First-principles data

Sn2GeC [P-4m2, No. 115], -1% biaxial strain in the (001) plane
functional: PBE
V/N: 22.3 A^3/atom

Li3NbO8 [I-42m, No. 121]
functional: SCAN
remark: doubtful: it includes the strain energy of another functional's geometry
ΔE_f: -1.57 eV per atom

Sr2NiTeO6 [I4/m, No. 87]
functional: SevenNet-0 (machine-learned potential)
remark: not the ground state
V/N: 12.8 A^3/atom
expt.: Sr2NiTeO6 (C2/m): volume 12.34 Å³/atom (diffraction)

A-type lanthanum sesquioxide
functional: r²SCAN+D4
V/N: 16.3 A^3/atom
expt.: La2O3 (Ia-3): volume 18.62 Å³/atom (diffraction)

MoSeTe [P-6m2, No. 187]
functional: rev-vdW-DF2
lowest zone-center optical phonon frequency (negative if imaginary): 26.55 cm⁻¹

PdCoOSe [R3m], -1.5% uniaxial strain along [0001]
functional: WC
density of states within about 0.2 eV of the Fermi energy: 0.587 states/eV per atom
mean magnitude of the group velocity on the Fermi surface: 2.217 10⁵ m/s

Zr4WC5 [R-3m, No. 166]
functional: PBE
density of states within about 0.2 eV of the Fermi energy: 0.240 states/eV per atom

SnWTe4 [P2/m]
functional: PBEsol
V/N: 28.1 A^3/atom

Pr2Ni17B3 [R-3m]
functional: PBE
unit-cell parameter a: 8.727 Å
lattice parameter c: 12.21 Å

WTeO6 [I4/m, No. 87]
functional: PBE
remark: doubtful
m_h* (harmonic average over directions): 1.752 m0

zinc monosulfide [P63mc, No. 186], +3% biaxial strain in the (0001) plane
functional: PBEsol
m_h* (harmonic average over directions): 0.372 m0
strain-induced change in total energy: 15.43 meV/atom
mean biaxial stress (tension positive): 4.347 GPa
expt.: unstrained ZnS (phase not stated): hole mass 0.58 m_e

AgFe11O17 [Cm, No. 8]
functional: r2SCAN
total magnetic moment per atom: 0.17 Bohr magnetons per atom

ZrGeSi2O8 [C2/m, No. 12]
functional: r2SCAN
unit-cell parameter a: 8.772 Å
b: 5.807 Å
lattice parameter c: 4.425 Å
volumetric mass density: 5.130 g cm⁻³
nearest-neighbor distance averaged over all atoms: 1.824 Å
∠(a, c) of the conventional cell: 91.80 °

Hg2SeTe [P3m1, No. 156], on the lattice of Cd2SeTe
functional: AM05
remark: without LO-TO splitting
maximum zone-center phonon frequency (no LO-TO splitting): 174 cm⁻¹

γ-TiCu [P4/nmm], +0.75% biaxial strain in the (110) plane
functional: EAM (force field)
strain-induced change in total energy: 1.100 meV/atom
mean biaxial stress (tension positive): 1.554 GPa

Be3ZnO4 [Amm2, No. 38], +1.2% shear strain between [001] and [010]
functional: PBE
theoretical band gap E_g: 3.65 eV

SbTe [P-3m1, No. 164]
functional: PET-OMAD-S (machine-learned potential)
ΔE_f: -0.11 eV per atom

Cu3CoN [R3m, No. 160]
functional: PBE
total magnetic moment per atom: 0.12 Bohr magnetons per atom

TlBiOSe [P4/mmm]
functional: SevenNet-l3i5 (machine-learned potential)
V/N: 23.6 A^3/atom

YSi2NbO8 [I-4m2]
functional: TASK
m_h* (harmonic average over directions): 1.987 m0

sodalite-type magnesium monoxide
functional: PBEsol
remark: doubtful: it includes the strain energy of another functional's geometry
energy relative to wurtzite: 80.58 meV/atom

Ni3Cu3Sn2 [R3m], at 3 GPa
functional: r2SCAN
unit-cell parameter a: 4.185 Å
lattice parameter c: 20.60 Å
volumetric mass density: 9.632 g cm⁻³
nearest-neighbor distance averaged over all atoms: 2.541 Å

CsRbPb2I6 [P4/mmm, No. 123]
functional: PBE+D3(BJ)
remark: doubtful: it includes the strain energy of another functional's geometry
ΔE_f: -1.23 eV per atom

HfSnSi2O8 [Pmmm, No. 47]
functional: PBEsol
V/N: 10.0 A^3/atom

KLiBi2O6 [R32, No. 155], on the lattice of KLiNb2O6
functional: PBE
CBM effective mass: 0.68 m0

Ga3As2Sb [I-4m2, No. 119], on the lattice of Al3As2Sb
functional: r2SCAN
elastic tensor component C33: 100.1 GPa
elastic tensor component C44: 48.81 GPa
Poisson's ratio from the Hill-averaged bulk and shear moduli: 0.229
longitudinal sound speed in the polycrystalline material: 4.664 km/s
polycrystalline shear wave velocity: 2.765 km/s
Debye temperature from elastic constants: 312.0 K

sodium plumbite [P212121, No. 19]
functional: SevenNet-l3i5+D3(BJ) (machine-learned potential)
VRH shear modulus G: 17.60 GPa
Young's modulus (Voigt–Reuss–Hill average): 42.19 GPa
Poisson's ratio from the Hill-averaged bulk and shear moduli: 0.199
longitudinal sound speed in the polycrystalline material: 2.853 km/s
polycrystalline shear wave velocity: 1.750 km/s
Debye temperature from elastic constants: 226.0 K

Si2GeC [P63mc], +4.5% biaxial strain in the (0001) plane
functional: GFN1-xTB (tight binding)
V/N: 17.8 A^3/atom

WMoSe3Te [P3m1, No. 156], -0.75% uniaxial strain along [11-20]
functional: GLLB-SC
theoretical minimum direct energy gap: 1.186 eV

HfZr3O8 [Amm2, No. 38], -3% biaxial strain in the (001) plane
functional: PET-MAD-S 1.6 (machine-learned potential)
strain-induced change in total energy: 38.09 meV/atom
mean biaxial stress (tension positive): -18.84 GPa

α-trisilicon tetranitride, +1% biaxial strain in the (0001) plane
functional: HSE06@PBE
theoretical band gap E_g: 5.90 eV
expt.: unstrained Si3N4 (P31c): optical gap 5.6 eV (powder, diffuse reflectance edge)

hexagonal boron nitride, +0.5% biaxial strain in the (0001) plane
functional: LDA (VWN)
theoretical band gap E_g: 3.34 eV
expt.: unstrained BN (hexagonal, P63/mmc): band gap 6.0 eV